## CaMgAl4 [F-43m]
r²SCAN results
volume per atom: 19.9 Å3/atom

## antiperovskite Ca3SbN
r²SCAN results
volume per atom: 22.8 Å3/atom
experiment: volume 22.87 Å³/atom (diffraction)

## In2S3 [R-3c]
HSE results
volume per atom: 22.1 Å3/atom
experiment: volume 21.83 Å³/atom (diffraction)

## SrSi2 [P6/mmm]
r²SCAN results
volume per atom: 22.8 Å3/atom
experiment: SrSi2 (P4132): volume 23.26 Å³/atom (diffraction)

## Cd2Mg6Sr [P4/mmm]
r²SCAN results
volume per atom: 25.1 Å3/atom

## W2NbB4 [Immm]
GGA-PBE results
volume per atom: 9.9 Å3/atom

## Hg4SiS6 [Cc]
r2SCAN+rVV10 results
volume per atom: 23.2 Å3/atom
experiment: volume 22.96 Å³/atom (diffraction)

## Na5PS4I2 [Amm2]
r2SCAN+rVV10 results
volume per atom: 26.7 Å3/atom

## Hf3N2S [P63/mmc]
r2SCAN+rVV10 results
volume per atom: 13.2 Å3/atom

## SnYLuC [P63mc]
r²SCAN results
volume per atom: 21.5 Å3/atom

## BeRu [Cmcm]
r²SCAN results
volume per atom: 10.5 Å3/atom

## PdLi2H3 [I4/mmm]
r²SCAN results
volume per atom: 8.1 Å3/atom

## In2Hg2Li [I4/mmm]
r2SCAN+rVV10 results
volume per atom: 22.0 Å3/atom

## ordered IrGe0.5Si0.5 [P21/m]
GGA-PBEsol results
volume per atom: 14.7 Å3/atom

## TaCdLiS4 [I-4]
r²SCAN results
volume per atom: 25.8 Å3/atom

## ZnNiC4N4 [P42/mmc]
r²SCAN results
volume per atom: 35.6 Å3/atom